DFT (LDA) run on ordered Cs₀.₅Rb₀.₅K₂TeH [I4/mmm, tetragonal] (remark: doubtful: the cell and its end members may not have kept one structure) finished: RbK₂TeH–CsK₂TeH mixing energy (P4/mmm endmembers as reference) = -0.113 meV atom⁻¹
r²SCAN+rVV10 run on CaTl2SnSe4 [I-42m] finished: hole effective mass mh* harmonically averaged over directions = 0.401 m_0
RPA@r²SCAN run on HfPd [P4/nmm, tetragonal] finished: formation enthalpy = -0.64 eV/atom [observed: HfPd (Cmcm): formation enthalpy -134.8 kJ/mol (high-temperature mixing calorimetry at 1400 K)]
DFT-r2SCAN run on CaScCu₂Pb₂ [P3̄m1, trigonal], ε_biax = +0.5% in the (0001) plane (remark: doubtful) finished: E(ε) − E(0) = 0.743 meV atom⁻¹
PET-MAD-S 1.6 (machine-learned potential) run on W₂S₃O₃ [C2/m, monoclinic] finished: Hill shear modulus = 37.08 GPa, E_VRH = 90.26 GPa, maximum zone-centre phonon frequency ω_max of the modelled cell = 888.2 cm-1, Hill-averaged Poisson ratio = 0.217, longitudinal sound velocity vl (polycrystalline) = 4.479 km/s, S-wave velocity of the polycrystalline material = 2.693 km/s
DFT-PBEsol run on Cd3ZnSe4 [Amm2] finished: volume per atom = 26.6 Å3/atom
MACE-MPA-0 (machine-learned potential) run on GaAlBP₃ [Imm2, orthorhombic] finished: bulk elastic modulus = 87 GPa
DFT-PBEsol run on Sr4Se2BrCl3 [Cm] finished: Debye temperature from elastic wave velocities = 176.5 K
WC run on SrPbFeNbO₆ [F4̄3m, cubic] (remark: not the ground state; doubtful: the run may have ended in a false, metastable or unconverged electronic or spin state) finished: magnetization M = 0.14 μB per atom
PBEsol+DMFT run on Sc₃CoIn₂ [P4/mmm, tetragonal] finished: largest persistent d-electron local moment in the paramagnet = 0.524 Bohr magnetons, max. d-shell μ_inst = 1.495 Bohr magnetons, mass enhancement m*/m = 1.330
DFT-PBEsol run on antifluorite Mg₂Si finished: lowest ω_opt(Γ) (< 0 if imaginary) = 260.8 cm-1, κl,avg (300 K) = 11.03 W m-1 K-1, average lattice thermal conductivity of the isotopically pure crystal at room temperature = 11.74 W m-1 K-1 [observed: thermal conductivity 8 W/(m K) (300 K, lattice part, approximate)]
TM run on Bi2O2Te [I4/mmm], +1.6% biaxial strain in the (001) plane finished: near-Fermi-level density of states (DOS, window half-width ≈ 0.2 eV) = 0.055 states/eV per atom, E(ε) − E(0) = 4.897 meV atom⁻¹, mean in-plane stress σ∥ (positive = tensile) = 2.628 GPa
DFT-PBEsol run on ordered Mg₀.₇₅Hg₀.₂₅S [Cmmm, orthorhombic] finished: lowest ω_opt(Γ) (< 0 if imaginary) = 40.90 cm-1
r²SCAN+rVV10 run on ZrTaSi₂ [Pmc2₁, orthorhombic] finished: volume per atom = 16.2 Å3/atom
DFT-r2SCAN run on BaSr2Ga3Sn3H3 [R3] finished: hole effective mass mh* harmonically averaged over directions = 0.083 m_0
DFT-PBEsol run on Ti₆Al₃C₂N [Cm, monoclinic] finished: volume per atom = 13.4 Å3/atom
DFT-r2SCAN run on cubic CeO₂, ε_biax = +2% in the (001) plane (remark: without LO-TO splitting) finished: highest phonon wavenumber at q = 0 (without LO–TO splitting) = 448 cm-1 [observed: unstrained CeO2 (cubic fluorite, Fm-3m): highest zone-centre phonon 462 cm⁻¹ (powder, Raman spectroscopy)]
MACE-MPA-0 (machine-learned potential) run on NbTa₂W₃ [P2/m, monoclinic] (remark: without LO-TO splitting) finished: highest phonon wavenumber at q = 0 (without LO–TO splitting) = 213 cm-1
DFT-PBEsol run on Ba3Pd3Zn3GaSi2 [Cm] finished: near-Fermi-level density of states (DOS, window half-width ≈ 0.4 eV) = 0.579 states/eV per atom, maximum zone-centre phonon frequency ω_max of the modelled cell = 313.6 cm-1
DFT-r2SCAN run on K₂ZnSnTe₄ [I4̄2m, tetragonal] finished: electron effective mass m* = 0.32 m_0
GW (G0W0@r²SCAN) run on Cs₂SbOF₅ [I4mm, tetragonal] finished: calculated electronic band gap = 6.87 eV
optB88-vdW run on Ti₂NbMoN₄ [P6̄m2, hexagonal] (remark: doubtful: it includes the strain energy of another functional's geometry) finished: formation enthalpy = -1.34 eV/atom
r²SCAN+rVV10 run on Ga2PSb [R3m], -2.4% biaxial strain in the (0001) plane finished: calculated electronic band gap = 0.00 eV
optB86b-vdW run on Ba3In2Zn [P4/mmm] (remark: doubtful) finished: near-Fermi-level density of states (DOS, window half-width ≈ 0.2 eV) = 0.874 states/eV per atom
DFT-r2SCAN run on InAl2NAs2 [Cm] finished: shortest N–X distance (X in the first shell) = 1.888 Å, distance from nitrogen to the furthest atom in its first coordination sphere = 2.235 Å
MACE-MPA-0 (machine-learned potential) run on ordered Cd₀.₄Zn₀.₆Te [I4̄m2, tetragonal], under +1.2% shear between [100] and [001] (remark: without LO-TO splitting) finished: highest phonon wavenumber at q = 0 (without LO–TO splitting) = 178 cm-1
DFT-HSE06 run on ZnIn₃SbTe₄ [P1, triclinic] finished: volume per atom = 34.9 Å3/atom
WC run on ordered W₀.₁₂₅Mo₀.₈₇₅ [I4/mmm, tetragonal] finished: calculated electronic band gap = 0.00 eV
PBEsol+DMFT run on Sc₂RuCo [Fm3̄m, cubic] finished: largest persistent d-electron local moment in the paramagnet = 0.181 Bohr magnetons, max. d-shell μ_inst = 1.424 Bohr magnetons, mass enhancement m*/m = 1.195
DFT-r2SCAN run on TaW₂Mo [Immm, orthorhombic], under 4 GPa pressure finished: lowest ω_opt(Γ) (< 0 if imaginary) = 157.7 cm-1
DFT-r2SCAN run on CaMn₂NAs [Cmcm, orthorhombic] (remark: not the ground state; doubtful: it relaxed to a cell whose proportions differ from the given one's by over 8%) finished: volume per atom = 15.3 Å3/atom
r²SCAN+D3(BJ)+SOC run on HfTa₂CN₂ [I4mm, tetragonal] finished: formation enthalpy = -1.26 eV/atom